Simulation summary

Q: What does PBE give for TaNb2W4Al (P4/mmm) (+3.6% (110) biaxial strain)?
A: The volume per atom is 17.3 Å³ per atom.

Task: estimate the PBE result for Ba2SI2 (Ibam) (+1.5% axial strain in the [010] direction).
Answer: lattice parameter along the a axis 8.632 Å, b-axis lattice constant 13.69 Å, cell length c 7.822 Å, ρ_calc 4.027 g/cm³, avg. NN distance rNN 3.221 Å and minimum first-shell distance around Ba 2.991 Å

Task: estimate the SevenNet-l3i5 (machine-learned potential) result for ordered CoGe0.5Si0.5 (P4/mmm) (remark: doubtful: it relaxed to a cell whose proportions differ from the given one's by over 8%; without LO-TO splitting).
Answer: highest-frequency Γ mode without LO–TO splitting 325 cm-1

Q: What does LDA give for NiCl2 (P-3m1)?
A: The magnetic moment is 0.67 Bohr magnetons per atom.

Task: estimate the PBE result for Sr2MgB2Se6 (C2/m).
Answer: hole effective mass (harmonic mean over directions) 0.513 m0

Task: estimate the HSE06@PBE result for GaB3N3P (Pmm2) (under 4 GPa pressure).
Answer: calculated energy band gap 2.50 eV

Task: estimate the PBEsol result for WTaGeSi3 (P4mm) (+4.5% shear strain between [100] and [001]).
Answer: avg. NN distance rNN 2.620 Å, minimum first-shell distance around Ta 2.628 Å and longest Ta–neighbour distance in the first coordination sphere 2.734 Å

Q: What does PBEsol give for TiGeO4 (Cmmm) (+0.5% (010) biaxial strain)?
A: The calculated Eg (direct) is 1.187 eV.

Q: What does HSE06@PBE give for NaLiTa2O6 (R3) (-3% axial strain in the [11-20] direction)?
A: The calculated Eg (direct) is 5.201 eV.

Task: estimate the r2SCAN result for SrZrO3 (Pm-3m) (under 5 GPa pressure).
Answer: compression modulus 188 GPa
In the lab, SrZrO3 (Pnma) at ambient pressure shows a bulk modulus of 157 GPa (powder, quoted from McKnight et al. and Knight and Bull).

Task: estimate the SevenNet-l3i5 (machine-learned potential) result for chalcopyrite MgSiN2 (I-42d) (at 2.5 GPa).
Answer: volume per atom 10.7 Å³ per atom

Q: What does PET-OMAD-S (machine-learned potential) give for LiAu2P2 (I4/mmm)?
A: The heat of formation is -0.12 eV atom⁻¹.